With HSE, we obtain for the (010) surface of RhNi3Si2 in Pmc21 (20.7 Å film) (remark: doubtful) an E_vac − EF of 4.6 eV.
With r²SCAN, we obtain for ZrPtSi (zirconium platinum silicide) in Pnma a cell volume per atom of 16 Å^3/atom. When ZrPtSi (Pnma) is measured, the volume is 16.17 Å³/atom (295 K, diffraction).
With mBEEF, we obtain for a (101)-oriented surface of NaAlPo2 in I4/mcm (5.3-Å-thick slab) (remark: doubtful: it includes the strain energy of another functional's geometry) a surface energy per unit area of 0.1 J/m².
With RPA@r²SCAN, we obtain for intermetallic TaMo2 in Fd-3m a formation energy per atom of 0.1 eV atom⁻¹.